First-principles data

Q: What does DFT-r2SCAN give for tetragonal manganese(IV) oxide (MnO<sub>2</sub>) (P4<sub>2</sub>nm, No. 102) (at p = 4 GPa)?
A: The atomic volume is 9 A^3/atom.
In experiments on MnO2 (P42/mnm) at ambient pressure, the volume is 9.30 Å³/atom (diffraction).

Task: estimate the revPBE result for bcc molybdenum (initial structure: BCC).
Answer: atomic volume 16 A^3/atom
In experiments on it, the volume is 15.57 Å³/atom (diffraction).

Task: estimate the rev-vdW-DF2 result for orthorhombic LuGe<sub>2</sub> (Cmmm, No. 65) (remark: doubtful: the cell isn't fully relaxed).
Answer: atomic volume 20 A^3/atom

Task: estimate the EAM (force field) result for monoclinic CoPd<sub>3</sub>Ni<sub>2</sub> (C2/m, No. 12) (uniaxially strained by -1.5% along [001]).
Answer: atomic volume 13 A^3/atom

Task: estimate the PET-OMat-S (machine-learned potential) result for orthorhombic LaPt<sub>2</sub>GeSn (Pmm2, No. 25) (uniaxially strained by +1.5% along [001]).
Answer: atomic volume 22 A^3/atom

Task: estimate the EAM (force field) result for monoclinic Fe<sub>3</sub>Co<sub>8</sub>Pd (P2/m, No. 10) (-2% (010) biaxial strain).
Answer: atomic volume 12 A^3/atom

Task: estimate the DFT-PBE result for tetragonal KO<sub>4</sub>Cl (I4<sub>1</sub>/a, No. 88).
Answer: atomic volume 16 A^3/atom
Experiment gives KO4Cl (Pnma) a volume of 14.80 Å³/atom (120 K, diffraction).

Task: estimate the DFT-PBEsol result for monoclinic ordered Mg<sub>0.5</sub>Zn<sub>0.5</sub>O (C2/m, No. 12) (+3% (001) biaxial strain).
Answer: atomic volume 10 A^3/atom

Q: What does PET-MAD-S 1.6 (machine-learned potential) give for trigonal tellurium (remark: doubtful: it relaxed to a cell whose proportions differ from the given one's by over 8%)?
A: The atomic volume is 37 A^3/atom.
In experiments on it, the volume is 33.77 Å³/atom (diffraction).

Task: estimate the DFT-r2SCAN result for tetragonal ordered W<sub>0.75</sub>Mo<sub>0.25</sub>O<sub>3</sub> (I4mm, No. 107) (at p = 6 GPa).
Answer: atomic volume 14 A^3/atom

Q: What does MACE-MPA-0 (machine-learned potential) give for tetragonal W<sub>4</sub>Ta<sub>3</sub> (I4mm, No. 107)?
A: The atomic volume is 17 A^3/atom.

Task: estimate the vdW-DF-cx+U result for VCl2 (C2/m).
Answer: atomic volume 22 A^3/atom

Q: What does DFT-PBE give for orthorhombic TaNbO<sub>5</sub> (Immm, No. 71)?
A: The atomic volume is 14 A^3/atom.

Task: estimate the vdW-DF-C09 result for hexagonal ordered Ta<sub>0.5</sub>Nb<sub>0.5</sub>WTe<sub>4</sub> (P-6m2, No. 187).
Answer: atomic volume 25 A^3/atom

Q: What does DFT-PBEsol give for ZrTa (Pm-3m)?
A: The atomic volume is 20 A^3/atom.

Task: estimate the DFT-PBEsol result for ZrTi2N2O (I4mm).
Answer: atomic volume 10 A^3/atom

Task: estimate the PET-OMat-S (machine-learned potential) result for rhombohedral ordered AlAs<sub>0.5</sub>Sb<sub>0.5</sub> (R3m, No. 160).
Answer: atomic volume 27 A^3/atom

Q: What does PBE+D3(BJ) give for hexagonal ordered Mo<sub>0.5</sub>W<sub>0.5</sub>SSe (P-6m2, No. 187)?
A: The atomic volume is 18 A^3/atom.

Task: estimate the SevenNet-0 (machine-learned potential) result for Cd6S5Se (P3m1).
Answer: atomic volume 27 A^3/atom

Q: What does rev-vdW-DF2 give for trigonal ordered WSe<sub>0.5</sub>Te<sub>1.5</sub> (P3m1, No. 156) (-2.4% (0001) biaxial strain)?
A: The atomic volume is 23 A^3/atom.

Task: estimate the MACE-MPA-0 (machine-learned potential) result for orthorhombic Na<sub>2</sub>ZnO<sub>2</sub> (Ibam, No. 72).
Answer: atomic volume 14 A^3/atom

Task: estimate the PET-OMat-S+D3(BJ) (machine-learned potential) result for Pd3Nb2Se8 (Pbam) (-3.6% uniaxial strain along [100]).
Answer: atomic volume 21 A^3/atom

Q: What does DFT-r2SCAN give for cubic aluminium arsenide?
A: The atomic volume is 23 A^3/atom.
In the lab, AlAs (F-43m) shows a volume of 22.67 Å³/atom (diffraction).

Q: What does CHGNet 0.3.0+D3(BJ) (machine-learned potential) give for orthorhombic Cd<sub>2</sub>MnS<sub>3</sub> (Imm2, No. 44)?
A: The atomic volume is 24 A^3/atom.